Computed values

1. orthorhombic Ag<sub>2</sub>CdPbS<sub>2</sub>Se<sub>2</sub> (space group Fmm2, no. 42): r2SCAN-L volume 27.4 Å3/atom
2. orthorhombic MgCdB<sub>4</sub> (space group Pmmm, no. 47): DFT (PBEsol) volume 10.1 Å3/atom
3. KYS2 (space group P-3m1): HSE06 hybrid DFT volume 26.2 Å3/atom; vs lab value: KYS2 (R-3m): volume 25.54 Å³/atom (293 K, diffraction)
4. PtO2 (space group Pa-3): HISS volume 9.6 Å3/atom